Calculated properties

formula & space group & method & volume [Å^3/atom] & lab value \\
\hline
Ti3MoRh & I4mm & r2SCAN & 15.5 & - \\
Bi$_{16}$O$_{25}$ & #121 & r²SCAN+rVV10 & 16.2 & - \\
Mn3Fe2Si3 & P63/mcm & r2SCAN & 12.2 & - \\
MnV2O5 & Cmcm & r²SCAN+U & 13.2 & - \\
LaMn$_2$GeN & #63 & r2SCAN & 16.7 & - \\
cubic BaSnO$_3$ & #221 & r2SCAN & 14.1 & volume = 13.87 Å³/atom (diffraction) \\
GeH3Cl & Cmc21 & rev-vdW-DF2 & 16.1 & - \\
HfIrZn & #63 & r2SCAN & 16.7 & - \\
CaCo$_5$As$_3$ & #63 & r2SCAN & 14.3 & - \\
SrIrSiN & #129 & r2SCAN & 16.9 & - \\
Hg3AsBr3 & P-3m1 & r²SCAN+rVV10 & 29.7 & - \\
Si$_2$BP & #122 & r²SCAN+rVV10 & 15.1 & - \\
V4O9 & Pnma & r2SCAN & 11.6 & volume = 11.76 Å³/atom (diffraction) \\
LiZrGe & #129 & r2SCAN & 17.6 & - \\
KMgPO4·H2O & Pc & r²SCAN+rVV10 & 10.7 & KMgPH2O5 (Pmn21): volume = 10.95 Å³/atom (224 K, diffraction) \\
Pt$_4$Si & #57 & r2SCAN & 15.1 & - \\
Ti$_2$ZnN MAX phase & - & r2SCAN & 13.0 & - \\
Fe$_8$Co$_2$Si & #12 & r2SCAN & 11.5 & - \\
wurtz-stannite Ag$_2$CdSiS$_4$ & - & r²SCAN+rVV10 & 21.9 & - \\
Y2CoC & Cmcm & r2SCAN & 18.9 & - \\
Zr$_5$Sn$_3$Si & #193 & r2SCAN & 21.3 & - \\
LiBC & #194 & r2SCAN & 7.6 & - \\
Cs2Bi2O5 & Imma & r²SCAN+rVV10 & 18.7 & - \\
Ge$_2$Te$_3$ & #166 & vdW-DF-cx & 26.6 & - \\
NaGd$_4$S$_5$ & #87 & r2SCAN & 21.9 & - \\
Li$_6$Ti$_2$O$_7$ & #15 & r2SCAN & 9.0 & - \\
Y$_2$Cu$_7$Al$_3$ & #10 & r2SCAN & 15.4 & - \\
Mg$_6$SeS$_5$ & #12 & r2SCAN & 18.1 & - \\
Fe4AlGe & P3m1 & r2SCAN & 12.3 & - \\
PdAs$_2$ & #15 & HSE06 & 19.8 & PdAs2 (Pa-3): volume = 17.87 Å³/atom (diffraction) \\
AlVO4-type AlPO4 & P-1 & r2SCAN & 10.2 & AlPO4 (P3121): volume = 12.86 Å³/atom (diffraction) \\
Sc$_6$Te$_2$Se & #12 & r2SCAN & 22.8 & - \\